First-principles data

Compound, Space group, System, Theory, Remark, Result, experimental value
FeB-type HfSi, Pnma, -, DFT-PBE, -, lattice constant a 6.906 angstrom; lattice parameter b 3.793 angstrom; unit-cell parameter c 5.249 angstrom; density 9.977 g cm⁻³; average nearest-neighbor distance 2.592 angstrom; minimum interatomic distance 2.472 angstrom, "a = 6.889, b = 3.772, c = 5.223 Å (diffraction, on the paper's own axes), density = 10.27 g/cm³ (FeB type)"
Al₂Ag₂Se₃S, "C2, no. 5", -, DFT-PBEsol, -, "hole eff. mass (directional harmonic avg.) 0.415 m_e; energy of mixing ΔE_mix (reference states: AgAlSe₂ and AgAlS₂, both in space group I4̄2d) 2.456 meV atom⁻¹", -
Ga₄ScYN₆, "Cm, no. 8", -, DFT-PBEsol, -, ΔE_f -0.95 eV/atom, -
W₃TaS₄Se₄, "P3m1, no. 156", "Sb dopant on a W site (site 1 of 3), 1 in 9", DFT (LDA), -, density of states within about 0.4 eV of the Fermi energy 0.278 states/eV per atom, -
GeSiO₄, "P2₁/c, no. 14", -, DFT (LDA), doubtful: it includes the strain energy of another functional's geometry, ΔE_f -2.56 eV/atom, -
rutile-type silica(001), -, 6.7 Å film, RPBE, -, CBM depth below vacuum 4.44 eV, "SiO2 (amorphous): electron affinity = 0.9 eV (300 K, approximate)"
face-centered tetragonal indium(110), -, 17.1 Å film, DFT-PBE, doubtful, density of states within about 0.2 eV of the Fermi energy 0.514 states/eV per atom, -
Ga3Al5As4Sb4, P3m1, -, DFT-PBE, -, calculated HOMO-LUMO gap 0.000 eV, -
NiPtGeSi(110), "Pmm2, no. 25", 9.5 Å film, DFT-PBE, doubtful: it includes the strain energy of another functional's geometry, surface energy σ 0.49 J m-2, -
ilmenite-type magnesium metastannate(112̄0), "R3̄, no. 148", 5.3 Å film, DFT (LDA), doubtful: it includes the strain energy of another functional's geometry, surface energy σ 1.65 J m-2, -
Bi2Sb2SeTe5, Pm, -, PBE+D3(BJ), -, mean interlayer distance 9.942 angstrom, -
PdCo₅, "R32, no. 155", -, DFT-PBEsol, -, lattice constant a 4.365 angstrom; unit-cell parameter c 12.16 angstrom, -
palladium ditelluride, "P3̄m1, no. 164", -, DFT-PBE, -, density of states within about 0.2 eV of the Fermi energy 0.480 states/eV per atom, -
FeMgB₄(112̄0), "P6/mmm, no. 191", 7.5 Å film, DFT-PBE, -, density of states within about 0.2 eV of the Fermi energy 0.424 states/eV per atom; degree of spin polarisation around E_F 9.62 %; largest on-site spin moment 2.110 Bohr magnetons, -
Au₂SbAsO₈, "C2, no. 5", -, DFT-PBE, -, hole eff. mass (directional harmonic avg.) 1.997 m_e, -
Pb₂K, "Fd3̄m, no. 227", "neutral K-site vacancy, 24-atom cell", DFT-PBE, -, mean outward NN displacement Δr around the defect -0.037 angstrom; max. displacement of host atoms 0.169 angstrom, -
RuNi(112̄0), "R3̄m, no. 166", 7.9 Å film, DFT-PBE, -, average nearest-neighbor distance 2.492 angstrom; height difference between the highest and lowest nuclei in the film 6.258 angstrom; minimum interatomic distance 2.471 angstrom, -
shandite-type Sn₂Rh₃S₂, -, "Bi dopant on a S site, 1 in 8", DFT-PBE, doubtful: it includes the strain energy of another functional's geometry, substitution energy E_sub 1.80 eV, -
SnGe₇Si₂, "R3m, no. 160", -, DFT-PBEsol, -, ΔE_f 0.05 eV/atom, -
indium arsenide, -, "(110) thin film, about 9 Å thick, with N for the outermost As", PBE+D3(BJ), -, CBM depth below vacuum 4.67 eV, -
MgZnO2, P4/mmm, "(110) surface, 4.2 Å film", PBE+D3, -, CBM depth below vacuum 3.41 eV, -
ZrTa4C5, C2/m, "neutral O interstitial, 30-atom cell, from the pure elements", MACE-MPA-0 (machine-learned potential), -, E_form 1.79 eV, -
Al₆Fe, "Cmcm, no. 63", "neutral O interstitial, 28-atom cell", PBEsol+U, -, density of states within about 0.4 eV of the Fermi energy 0.344 states/eV per atom, -
Pb₆S₅Te, "P2/m, no. 10", -, WC, -, calculated VBM–CBM gap 0.24 eV, -
Hg2ZnTe3, C2, "Au substituting for Hg, 1 in 8", DFT-PBE, -, calculated maximum gap around the Fermi energy 0.320 eV; calculated HOMO-LUMO gap 0.000 eV, -
rutile-type ruthenium dioxide, -, "P dopant on an O site, 1 in 16", MACE-MPA-0 (machine-learned potential), -, substitution energy E_sub 2.12 eV, -
Hf₃N₂O₃, "Cmcm, no. 63", -, r²SCAN+rVV10, -, average volume per atom 13.9 Å^3/atom, -
aluminum antimonide(110), -, 4.4 Å film, SevenNet-l3i5+D3(BJ) (machine-learned potential), -, surface energy σ 0.63 J m-2, -
germanium nitride, "I4̄3d, no. 220", "Al dopant on a Ge site, 1 in 12", DFT-PBEsol, -, lattice constant a 6.819 angstrom; mean dopant-site bond length (CN = 4) 1.865 angstrom; lattice volume change on a per-atom basis 0.347 %, -
HfZr3CN3, Amm2, -, optB88-vdW, -, average volume per atom 12.2 Å^3/atom, -
Sn4S7Se, Pm, "N substituting for S (site 7 of 7), 1 in 14", PBE+D3(BJ), -, lattice constant a 6.360 angstrom; lattice parameter b 3.666 angstrom; unit-cell parameter c 11.66 angstrom; mean dopant-site bond length (CN = 3) 2.224 angstrom; lattice volume change on a per-atom basis -1.512 %, -
MoW₂Si₆(100), "C2/m, no. 12", 17.8 Å film, DFT-PBE, -, vacuum work function 4.74 eV, -